Tb2MgS4 [#29] was studied in r²SCAN, where its modulus of rigidity equals 41 GPa and its E-modulus equals 105 GPa. Within r2SCAN+rVV10, CaMgTe2 [P3m1] is found to have a modulus of rigidity of 11 GPa and an E-modulus of 31 GPa. Ca(ClO4)2 [#147] was studied in r²SCAN, where its modulus of rigidity equals 7 GPa and its E-modulus equals 17 GPa. Within r²SCAN, Mn2Fe2O7 [#227] is found to have a modulus of rigidity of 120 GPa and an E-modulus of 307 GPa. Li2TiF6 [#136] was studied in r²SCAN, where its modulus of rigidity equals 33 GPa and its E-modulus equals 83 GPa. Within r²SCAN, Co3CuN [Pm-3m] is found to have a modulus of rigidity of 100 GPa and an E-modulus of 261 GPa. Within r²SCAN, ThScAu2InSn [P-4m2] is found to have a modulus of rigidity of 42 GPa and an E-modulus of 110 GPa. Within r²SCAN, K2VMnH6 [Fm-3m] is found to have a modulus of rigidity of 38 GPa and an E-modulus of 89 GPa. Mn2SiO4 [#148] was studied in r²SCAN, where its modulus of rigidity equals 20 GPa and its E-modulus equals 58 GPa. In the lab, Mn2SiO4 (Pnma) shows a shear modulus of 54.6 GPa (ultrasonic resonance). SiB4CO6 [#216] was studied in r²SCAN, where its modulus of rigidity equals 226 GPa and its E-modulus equals 541 GPa. Within r²SCAN, NbTcP2 [#187] is found to have a modulus of rigidity of 106 GPa and an E-modulus of 273 GPa. V3CrNi8 [Fmmm] was studied in PBEsol, where its modulus of rigidity equals 109 GPa and its E-modulus equals 285 GPa.